First-principles data

| compound | space group | system | functional | remark | V/N [A^3/atom] | experiment |
|---|---|---|---|---|---|---|
| BrClIn2O6 | R3m | - | MACE-MPA-0 (machine-learned potential) | - | 18 | - |
| HgPb4Te5 | I4/mmm | +2% biaxial strain in the (001) plane | GFN1-xTB (tight binding) | - | 31 | - |
| GaInTa4 | C2/m | - | PBEsol | - | 18 | - |
| In2Si5 | R-3m | - | r2SCAN | - | 20 | - |
| B6Co21Ga2 | Fm-3m | at 4 GPa | MACE-MPA-0 (machine-learned potential) | - | 10 | - |
| Fe2Pd8Ru | C2/m | - | MACE-MPA-0 (machine-learned potential) | - | 15 | - |
| AlIn3P4 | R-3m | - | PET-OMat-S (machine-learned potential) | - | 20 | - |
| AuBaSn | Pnma | - | PET-OMat-S (machine-learned potential) | - | 30 | - |
| Li3Sb2Y | P-3m1 | - | PBEsol | - | 21 | - |
| In2N6Sc3Y | Amm2 | -2.4% biaxial strain in the (001) plane | PBEsol | - | 12 | - |
| Pt7Zr2 | C2/m | - | PBEsol | - | 17 | - |
| germanium(IV) selenide (GeSe2) | I-42d | +0.8% biaxial strain in the (001) plane | HSE06 | - | 29 | - |
| BaCa3Sb4Sn2 | C2 | at 2 GPa | r2SCAN | - | 30 | - |
| Au2GaZn | P63/mmc | at 2.5 GPa | vdW-DF3-opt2 | - | 17 | - |
| AlBN2 | Pca21 | -3% biaxial strain in the (001) plane | PET-OMAD-S (machine-learned potential) | - | 8 | - |
| tetragonal Ge3Nb5 | - | at 15 GPa | PET-MAD-S 1.6 (machine-learned potential) | - | 16 | - |
| Li2RaSe4Ti | I-42m | - | HSE06 | - | 27 | - |
| LiNGeO | R-3 | - | MACE-MPA-0 (machine-learned potential) | - | 13 | - |
| barium cuprate (BaCuO2) | P4/nmm | - | PBEsol | doubtful | 14 | - |
| In3P2Sb | P31m | - | r2SCAN | - | 29 | - |
| AlGa4NP4 | R3m | -3% biaxial strain in the (0001) plane | PBEsol | - | 17 | - |
| CaGa2Rh3 | P6/mmm | - | HSE06 | - | 17 | - |
| cubic perovskite strontium metasilicate | - | -0.5% biaxial strain in the (001) plane | PET-OMAD-S (machine-learned potential) | - | 10 | unstrained SrSiO3 (C2/c): volume = 14.87 Å³/atom (293 K, diffraction) |
| C2H6Zn | P21/c | - | LDA | - | 8 | - |
| Se2Sn5Te3 | Immm | - | PBEsol | - | 29 | - |
| Ge2LaRu2Sr | P4mm | - | r2SCAN | - | 23 | - |
| monoclinic aluminum orthoniobate | C2/m | +0.75% uniaxial strain along [010] | PET-MAD-S 1.6+D3(BJ) (machine-learned potential) | - | 12 | - |
| Ga8Se3Te5 | Pm | Pm order with 47% unlike pairs | PET-OMat-S+D3(BJ) (machine-learned potential) | - | 28 | - |
| HfRh4In2Si | P4/mmm | +1% biaxial strain in the (001) plane | r2SCAN+SOC | - | 16 | - |
| Se2Te4V3 | P-6m2 | - | rVV10 | - | 25 | - |
| FeMgPd6 | P4/mmm | -2% biaxial strain in the (001) plane | PBEsol | - | 14 | - |
| C2Ga2Ta5Ti | Amm2 | - | SCAN+rVV10 | - | 14 | - |